Calculated properties

Al2Ge2O7 in C2/c, #15 | PBE0@PBE | calculated energy band gap 6.26 eV
zinc-blende MgSe | PBE+D3 | calculated energy band gap 2.41 eV; vs expt.: band gap 4.05 eV (zinc blende, 300 K)
rutile-type O2Si, (0 0 1) surface plane, 5.3 Å thick | PBE+D3(BJ) | calculated energy band gap 4.25 eV; vs expt.: bulk O2Si (P42/mnm): optical gap 8.75 eV (single crystal, 290 K, optical absorption threshold)
tetragonal O3PbTi | HSEsol | calculated energy band gap 3.22 eV
NaCl-type ITl | PBE0@PBE | calculated energy band gap 3.48 eV; vs expt.: ITl (Cmcm): band gap 2.87 eV (single crystal, 2 K, polarised reflectance)
N3Ti2Zr in C2/m, #12, (1 0 0) surface plane, 13.0 Å thick | LDA | calculated energy band gap 0.00 eV
hcp Zr, (0001) surface plane, 15.4 Å thick | PBEsol | calculated energy band gap 0.00 eV; vs expt.: bulk Zr (P63/mmc): band gap 0 eV (a metal, no gap)
Al3AsO12P2 in C2, #5 | PBE | calculated energy band gap 4.48 eV